| formula | space group | system | functional | remark | result | experiment |
|---|---|---|---|---|---|---|
| calcium zirconate | No. 8 | (010) biaxial strain, ε_∥ = -2.4%, ε_⊥ = 0 | PBE | doubtful | hole mass (harmonic mean over directions) 2.824 m_e | - |
| N₂OTi₂ | No. 36 | under uniaxial strain of -1.5% in the [100] direction | vdW-DF | - | energy relative to the unstrained cell 1.202 meV/atom; uniaxial stress, positive in tension -1.480 GPa | - |
| 1T-tin diselenide | - | under uniaxial strain of +1% in the [1-100] direction | PBE+D3(BJ) | - | energy relative to the unstrained cell 0.699 meV/atom; uniaxial stress, positive in tension 0.865 GPa | - |
| N₂ScY | No. 123 | - | LDA | - | elastic constant C44 146.8 GPa | - |
| platinum | No. 225 | at p = 4 GPa | LAK | - | density of states within about 0.2 eV of the Fermi level 1.806 states/eV per atom; mean Fermi velocity 4.101 10⁵ m/s | - |
| W3MoS8 | P-6m2 | - | vdW-DF-cx | - | formation energy -1.05 eV/atom | - |
| AuLi₂Sn | No. 216 | keeping the Li₂AuGe lattice | PET-MAD-S 1.6 (machine-learned potential) | without LO-TO splitting | highest zone-center phonon 415 cm-1 | - |
| CoNi₂PtSi₄ | No. 6 | (001) biaxial strain, ε_∥ = +2.4%, ε_⊥ = 0 | PBEsol | - | density of states within about 0.2 eV of the Fermi level 0.299 states/eV per atom; energy relative to the unstrained cell 19.16 meV/atom; mean in-plane stress, positive in tension 9.630 GPa | - |
| iron monoboride | No. 62 | - | PBE | - | density of states within about 0.2 eV of the Fermi level 0.746 states/eV per atom; spin polarisation near the Fermi level -67.21 %; largest spin moment on one atom 1.276 μB | ordered moment 1.1 μB (for Fe, 4 K, magnetisation) |
| beta-quartz germania | - | - | SevenNet-0+D3(BJ) (machine-learned potential) | - | formation energy -1.62 eV/atom | GeO2 (phase not stated): formation enthalpy -2 eV/atom (298 K) |
| alpha-Zr | P63/mmc | +1% uniaxial strain along [0001] | PBE | - | lattice constant a 3.220 Å; lattice constant c 5.231 Å; density 6.449 g/cm³; mean distance to the nearest neighbour 3.209 Å; shortest distance from Zr to its first shell of neighbours 3.209 Å; longest distance from Zr to its first shell of neighbours 3.220 Å | unstrained Zr (hexagonal, P63/mmc): density 6.49 g/cm³; unstrained Zr (α, hP2, P63/mmc): a = 3.231 Å |
| Hf₂Se₆Zr | No. 162 | at p = 1.5 GPa | PET-MAD-S 1.6+D3(BJ) (machine-learned potential) | - | lowest optical phonon at the zone centre (negative if imaginary) 59.39 cm⁻¹ | - |
| Al₈Mn₄Sc | No. 139 | under uniaxial strain of +1% in the [100] direction | WC | - | density of states within about 0.4 eV of the Fermi level 0.666 states/eV per atom | - |
| PbV₃ | No. 194 | - | LDA | - | density of states within about 0.2 eV of the Fermi level 1.413 states/eV per atom | - |
| Al₂Ge₂Ni₇ | No. 187 | - | MACE-MPA-0 (machine-learned potential) | - | lowest optical phonon at the zone centre (negative if imaginary) 47.94 cm⁻¹ | - |
| MgZn | No. 194 | - | PET-OMAD-S (machine-learned potential) | - | volume 17.4 Å³/atom | - |